DFT results

rev-vdW-DF2 gives ordered Si0.5Ge0.5 (P3m1, no. 156) (at 4 GPa) a calculated band gap of 0.35 eV. When Si0.5Ge0.5 (alloy, amorphous) is measured, the optical gap is 1.43 eV (film, hydrogenated a-Si,Ge:H, about 50 at.% Ge, magnetron sputtered, Tauc plot).
LAK gives Mg3Hf2O7 (Cmc21, no. 36) ((001)-plane biaxial strain: +3%) a mean electron mass of 0.43 m_e.
rev-vdW-DF2 predicts that GeScSbTe4 (R3m) (-1.6% biaxial strain in the (0001) plane) (remark: doubtful) has a density of states within about 0.2 eV of the Fermi level of 0.095 states/eV per atom.
rev-vdW-DF2 gives CuSn2ZnO4 (Imm2, no. 44) (at 3 GPa) a density of states within about 0.2 eV of the Fermi level of 0.272 states/eV per atom, a spin polarisation near the Fermi level of 13.82 % and a largest spin moment on one atom of 0.323 μB.
r²SCAN predicts that Zn2Hg2Se3Te (Pm) (-1.2% uniaxial strain along [100]) has an energy relative to the unstrained cell of 0.931 meV/atom and a uniaxial stress, positive in tension of -0.887 GPa.
r²SCAN predicts that Cu2InAlO4 (P-3m1, no. 164) ([1-100] axis strained uniaxially by +3.6%) has a calculated smallest direct gap of 1.798 eV.
PET-OMAD-S (machine-learned potential) gives Li2ScTaTe4 (P2/m, no. 10) a volume of 23.1 Å³/atom.
LDA predicts that Li2TaNbO6 (R3, no. 146) ((0001)-plane biaxial strain: +0.8%) has a hole mass (harmonic mean over directions) of 2.598 m_e, an energy relative to the unstrained cell of 0.774 meV/atom and a mean in-plane stress, positive in tension of 1.940 GPa.
GGA-PBEsol predicts that BeZnSeTe (P3m1, no. 156) has a hole mass (harmonic mean over directions) of 0.291 m_e.
PBE+D4 gives β-AuSe (C2/m) (started as C2/m (form 1)) a density of states within about 0.2 eV of the Fermi level of 0.204 states/eV per atom.
RPBE predicts that NiCu (Amm2) (remark: doubtful) has a density of states within about 0.4 eV of the Fermi level of 1.039 states/eV per atom.
PET-OMat-S (machine-learned potential) predicts that HfRuPtSi2 (I-4m2, no. 119) (remark: without LO-TO splitting) has a top optical phonon of 558 cm-1.
WC predicts that Co2PtPdSi2 (P-4m2, no. 115) ([001] axis strained uniaxially by +3%) has a density of states within about 0.2 eV of the Fermi level of 0.542 states/eV per atom.
GGA-PBE predicts that ordered Sc0.5Al0.5N (P4/mmm, no. 123) has a shear modulus (Hill average) of 170.1 GPa, a Young's modulus (Hill average) of 402.8 GPa, an elastic constant C11 of 466.0 GPa, an elastic constant C12 of 52.00 GPa and an elastic constant C13 of 126.7 GPa.
GLLB-SC gives CuInBr4 (C2/m, no. 12) (at 2 GPa) a calculated band gap of 2.02 eV.
LDA predicts that Ta3Ga2 (P4/mbm) has a density of states within about 0.2 eV of the Fermi level of 0.331 states/eV per atom.
mBJ gives InGa3N4 (P3m1) (-3% uniaxial strain along [0001], other dimensions held) a hole mass (harmonic mean over directions) of 0.747 m_e.
PET-OMAD-S (machine-learned potential) predicts that W2Ta2Si3Ge (Pmm2, no. 25) has a lowest optical phonon at the zone centre (negative if imaginary) of 72.61 cm⁻¹.
HSE06@PBE gives Sb2SiO5 (Cmc21, no. 36) a calculated smallest direct gap of 3.788 eV.
AM05 gives rocksalt niobium(III) nitride (remark: doubtful) a density of states at the Fermi level of 0.471 states/eV per atom and a mean Fermi velocity of 8.340 10⁵ m/s.
r²SCAN+D3(BJ)-ATM gives ScInO3 (R3c) a lowest optical phonon at the zone centre (negative if imaginary) of 146.6 cm⁻¹.
GGA-PBEsol gives a sheet of ordered Hf0.5Ti0.5Te3 a mean distance to the nearest neighbour of 2.849 Å, a height between the outermost atoms of 6.543 Å, a lattice constant a of 3.763 Å, a lattice constant b of 5.870 Å and a mean distance from the Te site to its first shell of neighbours of 2.951 Å.
LAK gives InGa4N5 (R3m) a calculated band gap of 1.46 eV. As measured, InGa4N5 (alloy, P63mc) has a band gap of 2.58 eV (film, 51 nm, band-edge photoluminescence peak).
GGA-PBEsol gives a sheet of TiSnSe4 a work function of 5.82 eV.
PET-OMat-S (machine-learned potential) predicts that ordered TiGa0.5Al0.5 (Cmmm, no. 65) ([010] axis strained uniaxially by +0.75%) has an energy relative to the unstrained cell of 0.323 meV/atom and a uniaxial stress, positive in tension of 0.889 GPa.
PW91 gives LuScTa2O8 (Cm) (-3% uniaxial strain along [100]) an energy relative to the unstrained cell of 7.353 meV/atom and a uniaxial stress, positive in tension of -5.348 GPa.
GGA-PBE gives Ti4HfCN4 (R3m, no. 160) (+2% uniaxial deformation along [11-20], cell otherwise fixed) a density of states within about 0.2 eV of the Fermi level of 0.396 states/eV per atom, an energy relative to the unstrained cell of 5.904 meV/atom and a uniaxial stress, positive in tension of 9.326 GPa.
GGA-PBEsol predicts that CuAu-ordered GaAlN2 (P-4m2) has a lattice constant a of 3.142 Å, a lattice constant c of 4.423 Å, a density of 4.744 g/cm³ and a mean distance to the nearest neighbour of 1.908 Å.
r²SCAN predicts that BaHgSe2 (R-3m, no. 166) has an energy of formation of -1.26 eV/atom.
GGA-PBEsol predicts that Ru2Ni (P4/nmm, no. 129) ((100)-plane biaxial strain: -1%) has a calculated band gap of 0.00 eV.
GGA-PBEsol gives Ti3NbN4 (R-3m, no. 166) ((0001)-plane biaxial strain: +3%) a density of states within about 0.4 eV of the Fermi level of 0.443 states/eV per atom, an energy relative to the unstrained cell of 27.24 meV/atom and a mean in-plane stress, positive in tension of 14.49 GPa.
HSE06@PBE gives InGaPAs (Pm, no. 6) ((100)-plane biaxial strain: +3%) (remark: doubtful: the gap is so narrow that the bands may be crossed or inverted) a calculated smallest direct gap of 0.131 eV.